First-principles data

Experimentally, O2SSm2 (P-3m1) has a volume of 17.64 Å³/atom (diffraction). Calculations on O2SSm2 (space group No. 164) with DFT-PBEsol yield a volume of 16.9 Å³/atom.
Calculations on a neutral V_In center in CaGeIn (space group No. 194) (36-atom cell, from the pure elements) with DFT-HSE06 (remark: doubtful: it includes the strain energy of another functional's geometry) yield a formation energy of 0.44 eV.
With DFT-r2SCAN, we obtain for Sb substituting for S in TiPt2SSe5 (space group P3m1) (1 in 4) a density of states within about 0.4 eV of the Fermi level of 0.290 states/eV per atom.
Calculations on a Si_Sb center in Au2Sb (space group No. 194) (1 in 8) with PBEsol+D3(BJ) (remark: doubtful: it includes the strain energy of another functional's geometry) yield a substitution energy of 0.11 eV.